| compound | space group | system | functional | remark | result | experiment |
|---|---|---|---|---|---|---|
| orthorhombic GeF$_{4}$ | #43 | - | PBEsol+D3 | doubtful: it relaxed to a cell whose proportions differ from the given one's by over 8% | mean atomic volume 15.2 A^3/atom | GeF4 (I-43m): volume 16.50 Å³/atom (diffraction) |
| cubic RhBiSe (rhodium bismuth selenide) | #198 | 6 GPa | HSE06+BSE | - | median of the optical transition energies 2.350 eV | - |
| monoclinic Mg$_{2}$Cd$_{5}$STe$_{6}$ | #8 | - | vdW-DF-cx | - | calculated minimum vertical band gap 0.985 eV | - |
| orthorhombic YWO$_{4}$ (yttrium tungsten oxide) | #65 | - | r2SCAN | - | density of electronic states g(E) within roughly 0.2 eV on either side of the Fermi level 0.409 states/eV per atom; Hill shear modulus 76.79 GPa; E$_{VRH}$ 203.8 GPa; Poisson's ratio (Hill) 0.327; polycrystalline longitudinal elastic wave velocity v$_{l}$ 6.463 km s⁻¹; S-wave velocity of the polycrystalline material 3.277 km s⁻¹ | - |
| 6H-SiC | - | - | LDA | - | calculated minimum vertical band gap 3.084 eV | SiC (cubic, F-43m): smallest direct gap 6.0 eV (300 K) |
| cubic CsRbHgTe (cesium rubidium mercury telluride) | #215 | - | PBEsol | - | calculated E$_{gap}$ 1.87 eV | - |
| rhombohedral PbSrPBr | #160 | - | HSE06 | - | mean atomic volume 32.1 A^3/atom | - |
| Sn3Ge5Se8 | Cm | Cm order with 75% unlike pairs | r2SCAN+rVV10 | - | calculated minimum vertical band gap 1.074 eV | - |
| Hf2Ti2NbN5 | R-3m | - | PET-MAD-S 1.6 (machine-learned potential) | - | softest optical mode frequency at q = 0 (negative if unstable) 78.92 cm-1 | - |
| monoclinic ordered Mg$_{0.75}$Zn$_{0.25}$Se$_{0.75}$Te$_{0.25}$ | #6 | - | PBEsol | - | hole effective mass m$_{h}$* harmonically averaged over directions 0.370 m_0 | - |
| Er2TeS | R-3m | - | PBEsol | doubtful | density of electronic states g(E) within roughly 0.2 eV on either side of the Fermi level 3.469 states/eV per atom | - |
| cubic Sc-Hf-Ir-Co compound ScHfIrCo | #216 | ε$_{biax}$ = -1% in the (110) plane | LDA | - | mean atomic volume 15.3 A^3/atom | - |